Calculated properties

rutile germanium dioxide in P4<sub>2</sub>/mnm, starting from the rutile prototype
functional: PBE+D3
remark: doubtful: it includes the strain energy of another functional's geometry
energy of formation: -1.70 eV per atom
expt.: formation enthalpy -580.2 kJ/mol (crII, 298.15 K)

RuBr3, sheet
functional: PBEsol
work function: 5.47 eV

NdLaBr<sub>4</sub>, sheet, ε<sub>biax</sub> = +6% in plane
functional: PBEsol
remark: doubtful
density of states within about 0.2 eV of the Fermi level: 0.972 states/eV per atom
spin polarisation near the Fermi level: 79.48 %

tetragonal ordered ZnS<sub>0.5</sub>Se<sub>0.5</sub> in P-4m2, +1.2% uniaxial deformation along [001]
functional: PBE
static permittivity: 10.2

β-silicon nitride, +0.75% uniaxial deformation along [0001]
functional: PBE
remark: without LO-TO splitting
top optical phonon: 1021 cm⁻¹
expt.: unstrained Si3N4 (P63/m): highest zone-centre phonon 1047 cm⁻¹ (Raman)

tetragonal ruthenium dioxide in P4<sub>2</sub>/mnm, +2.4% isotropic strain within the (001) plane
functional: r2SCAN
strain normal to the (001) plane: -1.773 %

GaB2N2P in P3m1
functional: r2SCAN
bulk modulus: 213 GPa

MgP<sub>2</sub>SnS<sub>6</sub>, sheet, ε<sub>biax</sub> = -0.8% in plane
functional: r2SCAN
ionization potential: 5.81 eV

monoclinic ordered W<sub>0.25</sub>Mo<sub>0.75</sub> in P2/m, +1.5% uniaxial deformation along [100]
functional: PBEsol
lattice constant a: 2.753 Å
lattice constant b: 4.415 Å
lattice constant c: 5.172 Å
density: 12.66 g/cm³
mean distance to the nearest neighbour: 2.704 Å
shortest distance from Mo to its first shell of neighbours: 2.703 Å

orthorhombic Fe<sub>2</sub>PtNi in Pmm2, -1.5% isotropic strain within the (010) plane
functional: LDA
volume: 11.6 Å³ per atom

monoclinic In<sub>2</sub>Al<sub>4</sub>Sb<sub>3</sub>As<sub>3</sub> in Cm
functional: PBEsol
remark: doubtful
hole mass (harmonic mean over directions): 0.333 m_e

orthorhombic aluminum tantalate in Cmmm
functional: WC
volume: 10.4 Å³ per atom
expt.: AlTaO4 (C2/m): volume 11.73 Å³/atom (diffraction)

trigonal BeNiO<sub>2</sub> in P3m1
functional: PBE
computed band gap: 0.00 eV

hexagonal MoReSe<sub>4</sub> in P-6m2
functional: LDA
energy of formation: -0.43 eV per atom

monoclinic Zr<sub>3</sub>Ge<sub>3</sub>N<sub>8</sub> in C2, +0.5% isotropic strain within the (100) plane
functional: LDA
hole mass (harmonic mean over directions): 1.005 m_e

Ba2ZrPbO6 in P4/mmm, +3% uniaxial strain along [001]
functional: PET-OMAD-S+D3(BJ) (machine-learned potential)
volume: 15.1 Å³ per atom

orthorhombic ordered In<sub>0.25</sub>Al<sub>0.75</sub>P<sub>0.5</sub>As<sub>0.5</sub> in Pmm2
functional: PBE
mean electron mass: 0.31 electron masses

trigonal ordered Cd<sub>0.5</sub>Mg<sub>0.5</sub>S<sub>0.5</sub>Se<sub>0.5</sub> in P3m1, -0.75% isotropic strain within the (0001) plane
functional: PBEsol
energy relative to the unstrained cell: 0.807 meV/atom
mean in-plane stress, positive in tension: -0.651 GPa

BSb in F-43m
functional: PBEsol
remark: without LO-TO splitting
top optical phonon: 595 cm⁻¹

C15 KBi<sub>2</sub>
functional: r2SCAN
remark: doubtful: the k-mesh, or the interpolation on it, may be too coarse
density of states within about 0.2 eV of the Fermi level: 0.629 states/eV per atom

rhombohedral magnesium oxide in R-3m
functional: PBEsol
computed smallest direct gap: 4.047 eV
expt.: MgO (Fm-3m): band gap 7.77 eV

PbSe in F-43m
functional: GFN1-xTB (tight binding)
volume: 36.7 Å³ per atom
expt.: PbSe (Fm-3m): volume 28.71 Å³/atom (diffraction)

buetschliite (K<sub>2</sub>CaC<sub>2</sub>O<sub>6</sub>)
functional: PBEsol
lowest optical phonon at the zone centre (negative if imaginary): 66.44 cm⁻¹
mean electronic relative permittivity: 2.612
long-wavelength refractive index (mean over directions): 1.616
birefringence (extraordinary less ordinary index): -0.178
expt.: refractive index 1.605 (at 589 nm, in the basal plane)

cubic RbSb<sub>2</sub> in Fd-3m, using the KSb<sub>2</sub> cell parameters
functional: PBEsol+D3(BJ)
remark: doubtful
density of states within about 0.2 eV of the Fermi level: 0.898 states/eV per atom